Computed values

Co2RuSi6 [P-3m1], uniaxial [0001] strain of -1.5% by GGA-PBE -> density of states within about 0.2 eV of the Fermi level 0.367 states/eV per atom
ScNbO4 [Cmmm], on the lattice of GaNbO4 by GGA-PBE -> calculated smallest direct gap 2.333 eV [measured: unstrained ScNbO4 (monoclinic wolframite-type, P2/c): band gap = 4.8 eV (powder, UV-vis diffuse reflectance)]
CNZr2 [R-3m], +3% (0001) biaxial strain by r²SCAN -> volume 13 Å³/atom
InNaS2 [R-3m], +3% (0001) biaxial strain by GGA-PBEsol -> volume 22 Å³/atom [measured: unstrained InNaS2 (R-3m): volume = 20.76 Å³/atom (diffraction)]
RuGe [Pm-3m] by r²SCAN -> longitudinal speed of sound in a polycrystal 5.623 km/s, transverse speed of sound in a polycrystal 2.638 km/s, elastic Debye temperature 369.5 K
FeNaO8Sn3 [Cm] by PBE+U -> lattice constant a 14.87 Å, lattice constant b 3.198 Å, lattice constant c 10.32 Å, β of the conventional cell 132.8 °
Bi2GeSb2Se7 [P-3m1] by LDA (remark: doubtful: it includes the strain energy of another functional's geometry) -> formation energy -0.3 eV/atom
V2Ir3Cu3 [P-4m2], at 15 GPa by GGA-PBEsol -> volume 12 Å³/atom
Hf4PtSi3 [Pm], +1.5% biaxial strain in the (001) plane by LDA -> calculated band gap 0.0 eV
ordered Si0.5Ge0.5 [R3m], +0.8% (0001) biaxial strain by Tersoff (force field) -> energy relative to the unstrained cell 1.676 meV/atom, mean in-plane stress, positive in tension 1.560 GPa
beta-FeO4S, +3% strain along [001], no Poisson relaxation by GGA-PBEsol (remark: doubtful: the gap is so narrow that the bands may be crossed or inverted) -> calculated band gap 0.0 eV
ordered Sc0.5In0.25Al0.25N [Cm] by r²SCAN+D3(BJ) -> calculated smallest direct gap 1.963 eV